DFT results

- w-BN [P6₃mc, #186], uniaxial strain ∥ [0001]: +1.5%: PBE volume per atom 6.1 Å³/atom; vs expt.: unstrained BN (F-43m): volume = 5.91 Å³/atom (diffraction)